Computed values

r2SCAN+rVV10 run on CaAuH3 [R3m, no. 160] finished: hole conductivity effective mass (directional harmonic mean) = 0.668 m₀
HSE06 run on NiPd3In8 [Pm-3m, no. 221] finished: theoretical E_g = 0.0 eV
HSE06 run on Rb2Li2CaZnSe4 [C222, no. 21] finished: theoretical minimum direct band gap = 3.331 eV
HSE06 run on InGa3P4 [P3m1] finished: theoretical minimum direct band gap = 1.682 eV
r2SCAN run on Ag2P2O7 [C2/m] finished: volume per atom = 13 Å³/atom
EAM (force field) run on Ti5Mo [P-1] finished: volume per atom = 17 Å³/atom
r2SCAN run on PbMg4Te3Se2 [C2/m, no. 12] (remark: doubtful) finished: electron effective mass m* = 0.42 m₀
PET-OMat-S (machine-learned potential) run on InGaAl2N4 [I-42m, no. 121], (001) in-plane biaxial strain of -1.2% finished: E(ε) − E(0) = 2.564 meV per atom, ⟨σ_∥⟩ (tension positive) = -2.888 GPa
r2SCAN run on Zr3BC3 [P4/mmm] finished: phonon-limited basal-plane resistivity at 300 K = 23.01 μΩ·cm, phonon-limited electrical resistivity ρ_c at 300 K = 37.74 μΩ·cm, electron-phonon coupling strength λ = 0.453, electron MFP at 300 K = 9.739 nm
HLE16 run on Sr2ZnO2Br2 [C2/m, no. 12], using the Sr2ZnO2I2 cell parameters finished: one-third of the trace of the high-frequency dielectric tensor = 2.734, direction-averaged n(0) = 1.653
HSE06 run on Ta2Ru2RhCo3 [C2/m, no. 12] finished: Debye temperature from elastic wave velocities = 477.5 K
r2SCAN run on Be2CdZnTe2Se2 [Pmm2] finished: electron effective mass m* = 0.22 m₀
HSE06 run on TiIr2Zn [P4/mmm, no. 123] (remark: doubtful: it includes the strain energy of another functional's geometry) finished: ΔE_f = -0.8 eV atom⁻¹
Tersoff (force field) run on SiGe [P4_322, no. 95], +2.4% [001] uniaxial strain, lateral dimensions fixed finished: E(ε) − E(0) = 5.291 meV per atom, σ_uniaxial (tensile > 0) = 3.282 GPa
rev-vdW-DF2 run on trigonal Se [P3121], +3% uniaxial strain along [0001], other dimensions held finished: E(ε) − E(0) = 6.269 meV per atom, σ_uniaxial (tensile > 0) = 2.576 GPa
SevenNet-l3i5 (machine-learned potential) run on W2NbIr [P4_2/mmc, no. 131] finished: single-crystal elastic constant C44 = 45.91 GPa, ν_VRH = 0.375, v_L (polycrystal) = 4.808 km s⁻¹, transverse acoustic velocity v_T in polycrystalline form = 2.150 km s⁻¹, Debye temperature from elastic wave velocities = 284.8 K
LDA run on In5GaAs6 [P31m, no. 157] finished: theoretical E_g = 0.0 eV
mBEEF run on TaNbMoNi [F-43m] finished: volume per atom = 15 Å³/atom
HSE06 run on V [Im-3m] finished: volume per atom = 13 Å³/atom [experiment: volume = 13.85 Å³/atom (300 K, diffraction)]
r2SCAN run on In2PdNi [P4/mmm, no. 123], shear strain of +4.5% between the [001] and [100] directions finished: lowest zone-center optical phonon frequency (negative if imaginary) = 49.34 cm-1
DD-r2SCANH run on 6H-lead iodide finished: theoretical E_g = 3.5 eV [experiment: PbI2 (P-3m1): band gap = 2.5 eV (earlier measurements by other methods)]
PET-MAD-S 1.6 (machine-learned potential) run on CsIrSe2 [P6_3/mmc, no. 194] finished: ΔE_f = -0.7 eV atom⁻¹
optB88-vdW run on L12 HfPt3 [Pm-3m] (remark: without LO-TO splitting) finished: highest Γ-point phonon frequency = 161 cm-1
PBEsol run on Y3Lu5O4 [C2] finished: ΔE_f = -1.9 eV atom⁻¹
MACE-MPA-0 (machine-learned potential) run on TiNb2Mo3 [Cmm2], +1.2% biaxial strain in the (100) plane (remark: without LO-TO splitting) finished: highest Γ-point phonon frequency = 218 cm-1
PET-OMat-S (machine-learned potential) run on Zr2MoSi6 [C222, no. 21] (remark: without LO-TO splitting) finished: highest Γ-point phonon frequency = 383 cm-1
r2SCAN+rVV10 run on Sc2S3 (scandium(III) sulfide) [P-3m1, no. 164] finished: theoretical E_g = 1.9 eV [experiment: Sc2S3 (Fddd): band gap = 2.8 eV]
LDA run on Zr2AlSi2 [Immm, no. 71] finished: ΔE_f = -0.8 eV atom⁻¹
N12 run on ZnGeN2 [I-42d], +1% biaxial strain in the (001) plane finished: volume per atom = 11 Å³/atom [experiment: unstrained ZnGeN2 (Pna21): volume = 11.40 Å³/atom (diffraction)]
PBEsol run on Ca2MgO3 [P-3m1, no. 164] (remark: without LO-TO splitting) finished: highest Γ-point phonon frequency = 555 cm-1
r2SCAN run on W2ZrTiN4 [P3m1, no. 156] finished: phonon-limited basal-plane resistivity at 300 K = 51.01 μΩ·cm, phonon-limited electrical resistivity ρ_c at 300 K = 305.9 μΩ·cm, electron-phonon coupling strength λ = 0.878, electron MFP at 300 K = 2.339 nm
vdW-DF-C09 run on LiAgSe [Pmn2_1, no. 31] finished: volume per atom = 20 Å³/atom